compound & space group & theory & volume [Å³/atom] & observed \\
\hline
BaWNF5 & Pna21 & HSE06 hybrid DFT & 17.5 & - \\
CsKI2 & Fd-3m & r²SCAN+rVV10 & 49.4 & - \\
TiSCl & Pmmn & r²SCAN+rVV10 & 19.9 & - \\
monazite CeO₄V & - & r²SCAN+U & 13.6 & volume = 13.61 Å³/atom (diffraction) \\
(NO)(PF6) & Pc & r²SCAN+rVV10 & 11.5 & - \\
GaSi2P & R3m & r2SCAN meta-GGA & 20.2 & - \\
Tl2TeO6 & P321 & r2SCAN meta-GGA & 13.4 & - \\
Gd₂CuTiO₆ (gadolinium copper titanium oxide) & Pmc2₁ & r²SCAN+U & 13.2 & - \\
Cs₂Si₂Te₅ & P2₁3 & r²SCAN+rVV10 & 42.0 & - \\
Si3C2S2 & P-4m2 & r²SCAN+rVV10 & 14.5 & - \\
B₃NaSi & R3̄m & r²SCAN+rVV10 & 11.7 & - \\
PtSnS₃ (platinum tin sulfide) & R3̄ & r²SCAN+rVV10 & 22.2 & - \\